DFT results

Calculations on B1 aluminum nitride (-1% biaxial strain parallel to (111)) with MACE-MPA-0 (machine-learned potential) yield a strain energy of 3.657 meV atom⁻¹ and a mean biaxial stress (tension positive) of -7.260 GPa.

With PBE+D3(BJ), we obtain for Ta2Mo2S5Se3 (Pm) (under +1.5% shear between [100] and [010]) a strain energy of 0.955 meV atom⁻¹ and a σ_shear of 1.081 GPa.

Calculations on a 2D sheet of ordered W0.5Mo0.5S2 (+1.6% uniaxial strain along the shortest lattice vector) with GFN1-xTB (tight binding) yield a lowest ω_opt(Γ) (< 0 if imaginary) of 113.7 cm⁻¹.

With PBEsol, we obtain for LiCuO (Cmcm) a volume of 13 Å³ per atom. In experiments on LiCuO (I4/mmm), the volume is 11.50 Å³/atom (diffraction).

With PBEsol, we obtain for Cd2MnSeTe2 (Imm2) (-1% biaxial strain parallel to (001)) a volume of 31 Å³ per atom.

With r2SCAN, we obtain for ordered ZnSe0.8Te0.2 (I-4m2) (under +4.5% shear between [110] and [001]) a directionally averaged hole effective mass (harmonic mean) of 0.305 m₀, a strain energy of 5.900 meV atom⁻¹ and a σ_shear of 1.786 GPa.

Calculations on Sr2HfSnO6 (I4/m) with LDA+U (remark: doubtful) yield a directionally averaged hole effective mass (harmonic mean) of 2.463 m₀.

Calculations on CuInTe2 (copper indium telluride) (C2/m) (+1% biaxial strain parallel to (100)) with PBE+D4 yield a density of states N(E) averaged over approximately EF ± 0.2 eV of 0.638 states/eV per atom, a mean Fermi speed of 5.988 10⁵ m/s, a strain energy of 1.260 meV atom⁻¹ and a mean biaxial stress (tension positive) of 0.806 GPa.

Calculations on a 2D sheet of VZrSe4 (biaxially strained in plane by +1.2%) with LDA yield a density of states N(E) averaged over approximately EF ± 0.2 eV of 0.627 states/eV per atom, a spin polarization around the Fermi energy of 79.38 % and a maximum atom-resolved spin moment of 1.036 μ_B.

Calculations on Nb5C2N3 (Immm) (+1.2% biaxial strain in the (001) plane) with PBE yield a volume of 11 Å³ per atom.

With r2SCAN+rVV10, we obtain for antiperovskite Ca3SnO (Pm-3m) (uniaxial [001] strain of +0.75%) a volume of 22 Å³ per atom. Experiment gives unstrained Ca3SnO (Pm-3m) a volume of 22.59 Å³/atom (diffraction).

Calculations on a 2D sheet of PdTa2S3Se3 (+4.8% in-plane uniaxial strain perpendicular to the shortest lattice vector, other dimensions fixed) with PBE yield a mean nearest-neighbor separation of 2.484 Å, a geometric thickness (center to center of the outermost atoms) of 3.657 Å, a shortest bond length from Se to its first coordination sphere of 2.500 Å and a longest Se–X distance (X = first-shell neighbor) of 3.464 Å.